DFT results

According to r2SCAN, the (11-20) facet of hexagonal Ga<sub>2</sub>PdPtZr<sub>2</sub> in P-6m2 (4.5-Å-thick slab) has an electronic DOS in a window of about ±0.2 eV centered on the Fermi energy of 0.949 states/eV per atom. At the SG4 level, the Ge<sub>Bi</sub> defect in hexagonal Bi<sub>3</sub>Sr<sub>5</sub> in P6<sub>3</sub>/mcm (1-in-12 replacement) shows an electronic DOS in a window of about ±0.4 eV centered on the Fermi energy of 0.320 states/eV per atom. According to r2SCAN, the Zn<sub>In</sub> defect in tetragonal InAu<sub>2</sub>Pd in I-4m2 (1-in-8 replacement) has a unit-cell parameter a of 4.125 Å, a lattice parameter c of 8.119 Å, a ⟨d⟩ from the doped site to its 12 NNs of 2.859 Å and a relative variation of the volume per atom of -1.124 %. At the HSE06 level, the (100) facet of tetragonal Cd<sub>5</sub>Se<sub>3</sub>Te<sub>2</sub> in I-4m2 (6.6-Å-thick slab) shows a calculated min. direct gap of 2.029 eV. Experimentally, CdSe0.6Te0.4 (hexagonal, P63mc) has a band gap of 1.55 eV (film, optical absorption). At the r2SCAN level, the (10-10) facet of rhombohedral HfSc<sub>2</sub>Mg in R-3m (4.6-Å-thick slab) shows a surface energy γ of 1.42 J/m2. According to PBEsol, the Pb<sub>Sn</sub> defect (site 3 of 4) in trigonal Sn<sub>4</sub>Ge<sub>11</sub>Si in P3m1 (1-in-12 replacement) has an electronic DOS in a window of about ±0.4 eV centered on the Fermi energy of 0.175 states/eV per atom. At the LDA level, tetragonal K<sub>2</sub>ICl in P4/mmm shows a ⟨ε<sub>∞</sub>⟩ of 2.684, a directionally averaged long-wavelength refractive index of 1.638 and a signed birefringence (n<sub>ε</sub> − n<sub>ω</sub>) of -0.013. According to PBEsol, NiCu4 in I4/mmm has a bulk elastic modulus of 181 GPa. According to HSE06, the (100) facet of tetragonal SnAg<sub>2</sub>BeS<sub>4</sub> in I-4 (8.4-Å-thick slab) has a surface energy γ of 0.74 J/m2. According to PBEsol, the (110) facet of cubic AlNiRuMg in F-43m (12.6-Å-thick slab) (remark: doubtful) has an electronic DOS in a window of about ±0.2 eV centered on the Fermi energy of 0.681 states/eV per atom. According to HSE06, the (11-20) facet of rhombohedral AlIn<sub>4</sub>As<sub>3</sub>Sb<sub>2</sub> in R3m (8.7-Å-thick slab) (remark: doubtful: it includes the strain energy of another functional's geometry) has a surface energy γ of 0.42 J/m2. At the ωB97X level, Gd3FeAlS7 in P63 (remark: doubtful: the run may have ended in a false, metastable or unconverged electronic or spin state) shows a calculated max. energy gap near E<sub>F</sub> of 7.810 eV and a calculated energy gap between occupied and unoccupied states of 7.810 eV. At the PET-OMat-S (machine-learned potential) level, tetragonal Ga<sub>4</sub>ZnMn<sub>5</sub> in P4/mmm shows a formation energy from the elements of -0.12 eV/atom. According to r2SCAN, the (11-20) facet of trigonal RuMo<sub>2</sub>TiN<sub>4</sub> in P-3m1 (7.1-Å-thick slab) has a mean nearest-neighbor separation of 2.042 Å, a slab thickness d between the centres of the outermost atoms of 5.788 Å and a min. internuclear distance of 1.988 Å. According to r2SCAN, the V<sub>Ga</sub><sup>×</sup> defect in rhombohedral Ga<sub>2</sub>NiFe<sub>4</sub> in R-3m (28-atom simulation cell) has an average nearest-neighbor outward relaxation at the defect site of -0.043 Å and a greatest distance moved by any host atom of 0.180 Å. At the r2SCAN level, cubic CdMg<sub>3</sub>Se<sub>4</sub> in P-43m shows a harmonic average of the effective mass of holes over crystal directions of 0.493 m_0 and a ΔE<sub>mix</sub> vs. F-43m CdSe and F-43m MgSe of 0.910 meV atom⁻¹. At the r2SCAN level, the (110) facet of tetragonal GaReSi in P4/nmm (6.7-Å-thick slab) shows a WF of 4.30 eV. According to r2SCAN+rVV10, a two-dimensional crystal of rhombohedral MnS<sub>2</sub> in R-3m (number of layers: 4) has a cleavage energy E<sub>cl</sub> of 0.23 J/m2. At the r2SCAN level, the (11-20) facet of rhombohedral RhKSe<sub>2</sub> in R-3m (9.6-Å-thick slab) shows a mean nearest-neighbor separation of 2.643 Å, a slab thickness d between the centres of the outermost atoms of 8.773 Å and a min. internuclear distance of 2.367 Å. According to HSE06, the V<sub>La</sub><sup>×</sup> defect in cubic Zn<sub>2</sub>AgLa in Fm-3m (32-atom simulation cell) has an electronic DOS in a window of about ±0.4 eV centered on the Fermi energy of 0.489 states/eV per atom. At the r2SCAN+SOC level, the (11-20) facet of rhombohedral AgAuMgBa in R3m (7.1-Å-thick slab) (remark: doubtful: it includes the strain energy of another functional's geometry) shows a surface energy γ of 0.68 J/m2. At the MS1 level, the Fe<sub>V</sub> defect (site 2 of 2) in hexagonal Pt<sub>3</sub>Ir<sub>3</sub>V<sub>2</sub> in P-6m2 (1-in-6 replacement) (remark: doubtful: the cells may be in different spin or electronic states, so their differences needn't come from the stated change) shows an electronic DOS in a window of about ±0.4 eV centered on the Fermi energy of 0.708 states/eV per atom. According to BEEF-vdW, NbPtS3Se in Pm has an electronic DOS in a window of about ±0.4 eV centered on the Fermi energy of 0.502 states/eV per atom. At the SOGGA level, the Sb<sub>Ir</sub> defect in rhombohedral IrZnF<sub>6</sub> in R-3 (1-in-4 replacement) (remark: doubtful: it includes the strain energy of another functional's geometry) shows a substitution energy E<sub>sub</sub> of -4.46 eV. According to r2SCAN+SOC, the (100) facet of tetragonal Pd<sub>8</sub>Mg in I4/mmm (8.2-Å-thick slab) has a WF of 4.59 eV. At the r2SCAN+rVV10 level, $\mathrm{K_{i}}^{0}$ in Rb$_4$KI$_5$ in Immm (30-atom cell, from the pure elements) (remark: doubtful: it includes the strain energy of another functional's geometry) shows a formation energy of 1.62 eV. At the r2SCAN+D3(BJ) level, monoclinic Ga<sub>2</sub>Te<sub>5</sub> in C2/m shows a mean Te NN distance of 2.703 Å. According to BEEF-vdW, a two-dimensional crystal of rhombohedral ZrBrCl in R3m (1-layer-thick film) has a conduction-band effective mass of 0.94 m_0. According to LDA, a (100)-oriented slab of Al<sub>2</sub>CaTe<sub>4</sub> (≈12-Å-thick layer with the outermost Te substituted by S, indices in the ordered crystal's lattice basis) has an E<sub>vac</sub> − E<sub>VBM</sub> of 5.88 eV. According to r2SCAN, a (110)-oriented slab of Pd<sub>2</sub>Sc<sub>3</sub>Mg (roughly 12 Å in thickness, outermost Mg sites occupied by Cd) has an electronic DOS in a window of about ±0.2 eV centered on the Fermi energy of 0.805 states/eV per atom. At the PBEsol level, a neutral Zr-on-Si antisite (site 4 of 4) in Zr3NbSi4C8 in Pm (32-atom cell) (remark: doubtful: the average over energy may be far from the value at the Fermi level itself, and can even change the other way) shows an electronic DOS in a window of about ±0.4 eV centered on the Fermi energy of 0.242 states/eV per atom. According to mBEEF, the S<sub>Se</sub> defect in tetragonal SnSe in I4/mmm (1-in-18 replacement) (remark: doubtful: it includes the strain energy of another functional's geometry) has a substitution energy E<sub>sub</sub> of -0.08 eV.